1. MgGa6Al5 intermetallic (C2/m, no. 12): r²SCAN volume 17 A^3/atom
2. C10H16Cl3N5Os (C2/c, no. 15): r2SCAN+rVV10 volume 10 A^3/atom
3. Sc2Al3 intermetallic (Fdd2, no. 43): r²SCAN volume 19 A^3/atom
4. rubidium gold hydride RbAuH4 (C2/c, no. 15): r²SCAN volume 17 A^3/atom
5. Pd4Pt4In (I4/mmm): r²SCAN volume 15 A^3/atom
6. C30H26Co3O16 (P-1): r2SCAN+rVV10 volume 10 A^3/atom
7. Ti5Nb intermetallic (Cmmm, no. 65): r²SCAN volume 18 A^3/atom
8. C13H18N2O4S (P-1, no. 2): r2SCAN+rVV10 volume 9 A^3/atom
9. C4H4B2N20 (P-1, no. 2): r2SCAN+rVV10 volume 11 A^3/atom; vs experiment: volume 12.09 Å³/atom (193 K, diffraction)
10. rubidium lead nickel fluoride Rb2PbNiF6 (Fm-3m, no. 225): r2SCAN+U volume 17 A^3/atom
11. bismuth copper manganese sulfide Bi2CuMnS5 (Cmc21, no. 36): r²SCAN volume 22 A^3/atom
12. Cl3 Nd5 O10 Te2 (C2/m, no. 12): r²SCAN volume 18 A^3/atom